PBE0-1/3 run on LiLa2FeO6 in R-3, Cr substituting for Fe, 1 in 4 (remark: not the ground state) finished: computed widest band gap in the vicinity of the Fermi level = 3.824 eV, computed energy of the lowest unoccupied state relative to the highest occupied state = 3.824 eV, total magnetization of the cell = 10 μB, largest on-site spin moment = 2.852 μB
SOGGA run on Ge1 S2 in I-42d finished: computed widest band gap in the vicinity of the Fermi level = 2.549 eV, computed energy of the lowest unoccupied state relative to the highest occupied state = 2.549 eV [measured: Ge1 S2 (amorphous, glass): optical gap 3.2 eV (approximate)]
CAM-B3LYP run on Mn1 N3 Sr3 in Cmcm, Pt at the Mn position (Pt_Mn), 1 out of 4 (remark: doubtful: the result may owe much to the strain of another method's geometry) finished: computed widest band gap in the vicinity of the Fermi level = 3.277 eV, computed energy of the lowest unoccupied state relative to the highest occupied state = 3.277 eV
DFT (PBEsol) run on La2 O5 Te2 Zr2 in I4/mmm, neutral La antisite on the Zr site (La_Zr), 33-site supercell finished: computed widest band gap in the vicinity of the Fermi level = 0.507 eV, computed energy of the lowest unoccupied state relative to the highest occupied state = 0.000 eV
DD-r2SCANH run on Mg3 S4 Se2 Zn3 in Cm, As at the Se position (As_Se) (next to 2 Mg and 2 Zn), 1 out of 6 (remark: doubtful) finished: computed widest band gap in the vicinity of the Fermi level = 2.164 eV
HSE06 hybrid DFT run on stannite Cu2ZnGeS4, Se at the Zn position (Se_Zn), 1 out of 4 finished: computed widest band gap in the vicinity of the Fermi level = 1.648 eV, computed energy of the lowest unoccupied state relative to the highest occupied state = 1.648 eV [measured: undoped Cu2ZnGeS4 (stannite, I-42m): band gap 2.25 eV (300 K, direct)]
HISS run on A-type Y2O3 in P-3m1, P substituting for O (6-fold site), 1 in 18 finished: computed widest band gap in the vicinity of the Fermi level = 2.494 eV, computed energy of the lowest unoccupied state relative to the highest occupied state = 1.680 eV, total magnetization of the cell = 1 μB [measured: undoped Y2O3 (Ia-3): band gap 5.5 eV]
r2SCAN+rVV10 run on Mg1 Pb3 S6 Sn2 in P3m1, P at the S position (P_S) (site 6 of 6), 1 out of 18 (remark: doubtful: the cells may differ in a second way, such as a distortion that only some of them made, so their differences needn't come from the stated change) finished: computed widest band gap in the vicinity of the Fermi level = 0.301 eV, computed energy of the lowest unoccupied state relative to the highest occupied state = 0.000 eV
DFT (PBEsol) run on Br1 Cd1 Cl2 Cs1 in P4/mmm, neutral Cs-site vacancy (V_Cs), 40-site supercell (remark: doubtful: the moment doesn't fit the electron count, so bands are partly filled on this k-mesh) finished: computed widest band gap in the vicinity of the Fermi level = 1.263 eV, computed energy of the lowest unoccupied state relative to the highest occupied state = 0.000 eV
HSE06 hybrid DFT run on Sb2 Se1 Te2 in Pnma, As at the Se position (As_Se), 1 out of 8 (remark: doubtful: it relaxed to a cell whose proportions differ from the given one's by over 8%) finished: computed widest band gap in the vicinity of the Fermi level = 0.481 eV, computed energy of the lowest unoccupied state relative to the highest occupied state = 0.481 eV, total magnetization of the cell = 1 μB, largest on-site spin moment = 0.487 μB [measured: undoped Sb2 Se1 Te2 (R-3m): band gap 0.34 eV (296 K, optical transmission)]
r2SCAN meta-GGA run on Ge7 S1 Se2 Te4 in Cm finished: computed widest band gap in the vicinity of the Fermi level = 0.469 eV, computed energy of the lowest unoccupied state relative to the highest occupied state = 0.469 eV
TASK run on Mo1 Se4 W1 in R3m finished: computed widest band gap in the vicinity of the Fermi level = 1.142 eV, computed energy of the lowest unoccupied state relative to the highest occupied state = 1.142 eV [measured: Mo0.5W0.5Se2 (monolayer, P63/mmc): optical gap 1.57 eV (monolayer, 300 K, photoluminescence)]
evGW@r2SCAN run on Ge2 Si5 in I-4m2, Sn at the Ge position (Sn_Ge) (site 2 of 2), doped with 12.5% tin finished: computed widest band gap in the vicinity of the Fermi level = 0.773 eV, computed energy of the lowest unoccupied state relative to the highest occupied state = 0.773 eV
DFT (PBEsol) run on Cd3 Te7 Zn4 in R3m finished: computed widest band gap in the vicinity of the Fermi level = 0.746 eV, computed energy of the lowest unoccupied state relative to the highest occupied state = 0.746 eV
HSE06 hybrid DFT run on As2 Ba3 O8 in R-3m finished: computed widest band gap in the vicinity of the Fermi level = 6.196 eV, computed energy of the lowest unoccupied state relative to the highest occupied state = 6.196 eV
HSE06 hybrid DFT run on Ca3 Mg1 O4 in Pmmm finished: computed widest band gap in the vicinity of the Fermi level = 5.626 eV, computed energy of the lowest unoccupied state relative to the highest occupied state = 5.626 eV
HSE06 hybrid DFT run on H1 In1 O2 in P2_13, Tl at the In position (Tl_In), 1 out of 8 finished: computed widest band gap in the vicinity of the Fermi level = 2.929 eV, computed energy of the lowest unoccupied state relative to the highest occupied state = 2.929 eV [measured: H1 In1 O2 (Pmn21): optical gap 3.7 eV (at an unstated temperature, by diffuse reflectance, on a powder)]
r2SCAN+D3(BJ)-ATM run on rhombohedral double perovskite Ba2BiTaO6 finished: computed widest band gap in the vicinity of the Fermi level = 2.892 eV, computed energy of the lowest unoccupied state relative to the highest occupied state = 2.892 eV [measured: Ba2BiTaO6 (R-3): band gap 3.2 eV (film, 40 nm, optical absorption)]
r2SCAN meta-GGA run on alpha-MoO3, As at the Mo position (As_Mo), doped with 25% arsenic finished: computed widest band gap in the vicinity of the Fermi level = 0.564 eV, computed energy of the lowest unoccupied state relative to the highest occupied state = 0.564 eV [measured: undoped MoO3 (orthorhombic layered, Pnma): band gap 3.0 eV]
optPBE-vdW run on Hf1 O6 Sn1 Sr2 in P2_1/c finished: computed widest band gap in the vicinity of the Fermi level = 4.348 eV, computed energy of the lowest unoccupied state relative to the highest occupied state = 4.348 eV
HSE06 hybrid DFT run on N6 Sr1 in Fddd, neutral N-site vacancy (V_N) (3-fold site), 56-site supercell finished: computed widest band gap in the vicinity of the Fermi level = 3.591 eV, computed energy of the lowest unoccupied state relative to the highest occupied state = 1.421 eV, total magnetization of the cell = 1 μB, largest on-site spin moment = 0.210 μB
SCAN+rVV10 run on Hf1 Mn1 O4 in P2/c, neutral O-site vacancy (V_O) (next to 1 Hf and 2 Mn), 24-site supercell (remark: not the ground state) finished: computed widest band gap in the vicinity of the Fermi level = 0.893 eV, computed energy of the lowest unoccupied state relative to the highest occupied state = 0.893 eV
HSE06 hybrid DFT run on As6 Pt4 Sr1 in C2/c finished: computed widest band gap in the vicinity of the Fermi level = 0.425 eV, computed energy of the lowest unoccupied state relative to the highest occupied state = 0.425 eV
DFT (PBEsol) run on InSb2S4F, Mg substituting for Sb (5-fold site) in a sheet, 1 in 8 finished: computed widest band gap in the vicinity of the Fermi level = 1.438 eV, computed energy of the lowest unoccupied state relative to the highest occupied state = 0.000 eV